Q: What does DFT-PBEsol give for CNZr2 (P4/mmm, #123)?
A: The formation energy is -1.48 eV/atom.

Q: What does SevenNet-0 (machine-learned potential) give for BaO6SrZr2 (Fm-3m, #225)?
A: The formation energy is -3.24 eV/atom.

Experimentally, SZn (P63mc) has a volume of 19.81 Å³/atom (diffraction).
Q: What does DFT-PBE give for wurtzite SZn (P6_3mc, #186)?
A: The volume is 20.2 Å³/atom.

Task: estimate the DFT-PBEsol result for a neutral Rh vacancy in TiRh3 (Pm-3m) (32-atom cell).
Answer: density of states within about 0.4 eV of the Fermi level 0.912 states/eV per atom

Q: What does DFT-PBEsol give for the (11-20) surface of TaInS2 (P-6m2) (5.0 Å film) (remark: doubtful: it includes the strain energy of another functional's geometry)?
A: The surface energy is 1.28 J/m2.

Q: What does PET-OMAD-S (machine-learned potential) give for Mg3Si2GeN6 (P31m)?
A: The shear modulus (Hill average) is 83.73 GPa, the Young's modulus (Hill average) is 211.6 GPa, the highest zone-centre vibration of the computed cell is 1011 cm⁻¹ and the energy of mixing from MgGeN2 and MgSiN2 in the P3m1 structure is -6.207 meV/atom.

Q: What does SevenNet-l3i5 (machine-learned potential) give for a neutral lithium antisite on the mercury site in CsCl-type HgLi (Pm-3m, #221) (32-atom host supercell, Hg-rich regime)?
A: The formation energy is 0.95 eV.

Q: What does DFT-PBE give for Fe3Ni4 (C2/m, #12)?
A: The lattice constant a is 10.79 Å, the lattice constant b is 2.527 Å, the lattice constant c is 6.186 Å, the density is 8.446 g/cm³, the mean distance to the nearest neighbour is 2.485 Å and the β of the conventional cell is 110.3 °.

Q: What does DFT-PBE give for a (11-20)-oriented beta-O3Te surface (7.6 Å thick)?
A: The ionization energy is 8.56 eV.

Q: What does DFT-PBE give for a (11-20)-oriented ordered Sn0.5Ge0.25Si0.25 surface (R3m, #160) (H-terminated 4.3 Å slab)?
A: The distance between the film's outermost nuclei other than H is 2.124 Å and the shortest distance between two atoms other than H is 2.405 Å.

Task: estimate the DFT-PBEsol result for a (11-20)-oriented Co3Ru4 surface (R-3m, #166) (3.9 Å thick).
Answer: density of states within about 0.2 eV of the Fermi level 1.710 states/eV per atom, spin polarisation near the Fermi level -21.97 % and largest spin moment on one atom 1.510 μB

Q: What does PET-MAD-S 1.6 (machine-learned potential) give for Al5As2GaSb4 (Pm, #6)?
A: The formation energy is -0.35 eV/atom.